First-principles data

Crystal, Space group, System, Method, Result, lab value
face-centered cubic palladium, -, -, r2SCAN, lattice parameter along the a axis 3.908 Å; volumetric mass density 11.84 g/cm3; mean nearest-neighbor separation 2.764 Å; minimum first-shell distance around Pd 2.764 Å; distance from palladium to the furthest atom in its first coordination sphere 2.764 Å, "a = 3.89 Å (fcc, 298 K), density = 12 g/cm³ (at STP)"
YLuO3, "P3m1, #156", -3% biaxial strain in the (0001) plane, PBE, lattice parameter along the a axis 3.528 Å; unit cell dimension c 6.060 Å; volumetric mass density 7.926 g/cm3; mean nearest-neighbor separation 2.217 Å; minimum first-shell distance around Lu 2.126 Å; distance from lutetium to the furthest atom in its first coordination sphere 2.344 Å, -
cuprous oxide, "Pn-3m, #224", -1.2% biaxial strain in the (111) plane, PBEsol, lattice parameter along the a axis 4.248 Å; volumetric mass density 6.205 g/cm3; mean nearest-neighbor separation 1.840 Å; minimum first-shell distance around O 1.839 Å; distance from oxygen to the furthest atom in its first coordination sphere 1.841 Å; (111) out-of-plane strain 2.298 %, "unstrained Cu2O (cubic, Pn-3m): density = 6 g/cm³; unstrained Cu2O (cuprite, Pn-3m): a = 4.27 Å"
Re11MnSi4, "Amm2, #38", -, PBE, lattice parameter along the a axis 14.80 Å; b 2.874 Å; unit cell dimension c 10.63 Å, -
W2C, P-31m, -, r2SCAN, lattice parameter along the a axis 5.235 Å; unit cell dimension c 4.748 Å; volumetric mass density 16.78 g/cm3; mean nearest-neighbor separation 2.103 Å; shortest W–X distance (X any atom) 2.099 Å, "a = 5.19, c = 4.724 Å (neutron powder diffraction); W2C (hexagonal): density = 17.3 g/cm³ (theoretical (fully dense), approximate)"
zinc blende indium arsenide, "F-43m, #216", -0.75% uniaxial strain along [111], PBE, lattice parameter along the a axis 6.181 Å; volumetric mass density 5.338 g/cm3; mean nearest-neighbor separation 2.671 Å; minimum first-shell distance around As 2.671 Å; distance from arsenic to the furthest atom in its first coordination sphere 2.678 Å; mean lateral strain ε_lat 0.181 %, "unstrained InAs (F-43m): a = 6.058 Å (298 K), density = 5.66 g/cm³ (300 K)"
ZrPbH3, "Cmcm, #63", -, PBE, lattice parameter along the a axis 3.790 Å; b 11.82 Å; unit cell dimension c 5.833 Å; volumetric mass density 7.664 g/cm3; mean nearest-neighbor separation 1.984 Å, -
Ta3SnS6, P63/mcm, -, PBEsol, lattice parameter along the a axis 5.728 Å; unit cell dimension c 14.50 Å; volumetric mass density 6.883 g/cm3; mean nearest-neighbor separation 2.496 Å; minimum first-shell distance around Ta 2.458 Å; distance from tantalum to the furthest atom in its first coordination sphere 2.475 Å, -
AgTlTe2, "I-4m2, #119", -, r2SCAN, lattice parameter along the a axis 3.582 Å; unit cell dimension c 18.69 Å; volumetric mass density 7.860 g/cm3; mean nearest-neighbor separation 2.990 Å, "a = 3.92, c = 15.22 Å (298 K)"
In4GaSb5, Imm2, -1.2% uniaxial strain along [001], r2SCAN, lattice parameter along the a axis 4.598 Å; b 22.98 Å; unit cell dimension c 6.391 Å; volumetric mass density 5.595 g/cm3; mean nearest-neighbor separation 2.764 Å; minimum first-shell distance around Ga 2.663 Å, -
Ba2TiSnO6, "Fm-3m, #225", -, PBE, lattice parameter along the a axis 8.198 Å; volumetric mass density 6.478 g/cm3; mean nearest-neighbor separation 2.187 Å, -
ordered Mo0.5W0.5Te2, "C2/m, #12", -1% uniaxial strain along [010], rVV10, lattice parameter along the a axis 29.21 Å; b 3.562 Å; unit cell dimension c 6.248 Å; volumetric mass density 8.266 g/cm3; mean nearest-neighbor separation 2.762 Å; minimum first-shell distance around Mo 2.760 Å, -
antimony selenide, -, free-standing 2D crystal, PBE, lattice parameter along the a axis 4.037 Å; b 10.49 Å; mean nearest-neighbor separation 2.699 Å; thickness between the outermost atoms 5.873 Å, -
Li3Ba4Co2P6, Cmcm, -, PBE, lattice parameter along the a axis 4.318 Å; b 18.97 Å; unit cell dimension c 17.43 Å, -
ordered FeNi2Ge0.5Si0.5, "P4/mmm, #123", +1% biaxial strain in the (001) plane, LDA, lattice parameter along the a axis 3.536 Å; unit cell dimension c 6.840 Å; volumetric mass density 8.685 g/cm3; mean nearest-neighbor separation 2.445 Å; minimum first-shell distance around Fe 2.430 Å; distance from iron to the furthest atom in its first coordination sphere 2.500 Å, -
ordered Hf0.5Zr0.5O2, "P-4m2, #115", -, PBE, lattice parameter along the a axis 3.608 Å; unit cell dimension c 5.247 Å; volumetric mass density 8.113 g/cm3; mean nearest-neighbor separation 2.077 Å; minimum first-shell distance around O 2.076 Å; distance from oxygen to the furthest atom in its first coordination sphere 2.077 Å, -
CoAg, "P-6m2, #187", -2% uniaxial strain along [11-20], PBE, lattice parameter along the a axis 2.715 Å; unit cell dimension c 4.614 Å; volumetric mass density 9.546 g/cm3; mean nearest-neighbor separation 2.655 Å; minimum first-shell distance around Co 2.655 Å; distance from cobalt to the furthest atom in its first coordination sphere 2.787 Å, -
ordered Sn0.5Ge0.5F4, "C2/m, #12", +2% uniaxial strain along [010], PBE+D3(BJ), lattice parameter along the a axis 9.226 Å; b 4.088 Å; unit cell dimension c 7.938 Å; volumetric mass density 4.206 g/cm3; mean nearest-neighbor separation 1.864 Å; minimum first-shell distance around Sn 1.892 Å, -
ordered SnTe1.5S0.5, "Cm, #8", -, r2SCAN+D3(BJ), lattice parameter along the a axis 26.78 Å; b 3.989 Å; unit cell dimension c 6.955 Å; volumetric mass density 6.016 g/cm3; mean nearest-neighbor separation 2.787 Å; angle β between the conventional lattice vectors a and c 104.2 degrees, -
ordered Ba0.5Ca0.5TiO3, "Imm2, #44", +1% biaxial strain in the (001) plane, PBEsol, lattice parameter along the a axis 5.615 Å; b 7.880 Å; unit cell dimension c 5.609 Å; volumetric mass density 4.939 g/cm3; mean nearest-neighbor separation 2.024 Å; minimum first-shell distance around O 1.864 Å, -
SnSi7C8, Pm, -0.75% biaxial strain in the (001) plane, PBE, lattice parameter along the a axis 5.430 Å; b 3.128 Å; unit cell dimension c 10.37 Å; volumetric mass density 3.877 g/cm3; mean nearest-neighbor separation 1.897 Å; minimum first-shell distance around Sn 2.064 Å, -
Ta2Si4C5, "R-3m, #166", at 3 GPa, rVV10, lattice parameter along the a axis 3.084 Å; unit cell dimension c 45.49 Å; volumetric mass density 7.103 g/cm3; mean nearest-neighbor separation 1.962 Å; minimum first-shell distance around Si 1.856 Å; distance from silicon to the furthest atom in its first coordination sphere 1.934 Å, -
TiSiO4, Cmmm, +3% biaxial strain in the (001) plane, LDA, lattice parameter along the a axis 6.380 Å; b 6.429 Å; unit cell dimension c 2.727 Å; volumetric mass density 4.155 g/cm3; mean nearest-neighbor separation 1.834 Å; minimum first-shell distance around Si 1.792 Å, -
Sn3Ge3N8, R3, -0.8% biaxial strain in the (0001) plane, PBE, lattice parameter along the a axis 10.10 Å; unit cell dimension c 6.337 Å; volumetric mass density 6.103 g/cm3; mean nearest-neighbor separation 1.906 Å; minimum first-shell distance around N 1.844 Å; distance from nitrogen to the furthest atom in its first coordination sphere 2.063 Å, -
CoRuGeSi, "P4mm, #99", -, PBEsol, lattice parameter along the a axis 3.119 Å; unit cell dimension c 5.234 Å; volumetric mass density 8.501 g/cm3; mean nearest-neighbor separation 2.369 Å; minimum first-shell distance around Co 2.334 Å; distance from cobalt to the furthest atom in its first coordination sphere 2.349 Å, -
IrCu, P-6m2, -0.75% uniaxial strain along [1-100], PBEsol, lattice parameter along the a axis 2.642 Å; unit cell dimension c 4.282 Å; volumetric mass density 16.32 g/cm3; mean nearest-neighbor separation 2.631 Å; minimum first-shell distance around Cu 2.631 Å; distance from copper to the furthest atom in its first coordination sphere 2.663 Å, -
InLi2F3, Immm, at 4.5 GPa, PBEsol, "lattice parameter along the a axis 2.861 Å; b 4.814 Å; unit cell dimension c 9.890 Å; volumetric mass density 4.527 g/cm3; mean nearest-neighbor separation 1.972 Å; ⟨d_NN⟩ (In site, 6-fold coordination) 2.548 Å", -
GeSnO4, P-4m2, -, PBEsol, lattice parameter along the a axis 3.389 Å; unit cell dimension c 5.560 Å; volumetric mass density 6.639 g/cm3; mean nearest-neighbor separation 1.926 Å, -
ordered PbSe0.75Te0.25, "P4mm, #99", -, rev-vdW-DF2, lattice parameter along the a axis 4.426 Å; unit cell dimension c 12.57 Å; volumetric mass density 8.047 g/cm3; mean nearest-neighbor separation 3.043 Å, -
rhombohedral perovskite lanthanum aluminate, -, -, PBEsol, lattice parameter along the a axis 5.353 Å; unit cell dimension c 13.04 Å; volumetric mass density 6.583 g/cm3; mean nearest-neighbor separation 2.016 Å; minimum first-shell distance around La 2.482 Å; distance from lanthanum to the furthest atom in its first coordination sphere 2.871 Å, "a = 3.79 Å (pseudo-cubic perovskite, single crystal, pseudo-cubic lattice parameter), density = 6.51 g/cm³ (pseudocubic perovskite, single crystal, 298 K)"
RuCuAl4, "P4/mmm, #123", +2% biaxial strain in the (001) plane, r2SCAN, lattice parameter along the a axis 4.359 Å; unit cell dimension c 5.359 Å; volumetric mass density 4.445 g/cm3; mean nearest-neighbor separation 2.549 Å; minimum first-shell distance around Al 2.545 Å; distance from aluminum to the furthest atom in its first coordination sphere 3.082 Å, -
InGaSeTe, P-3m1, +2% biaxial strain in the (0001) plane, PBE+D3(BJ), lattice parameter along the a axis 4.126 Å; unit cell dimension c 16.48 Å; volumetric mass density 5.347 g/cm3; mean nearest-neighbor separation 2.656 Å; minimum first-shell distance around In 2.628 Å; distance from indium to the furthest atom in its first coordination sphere 2.818 Å, -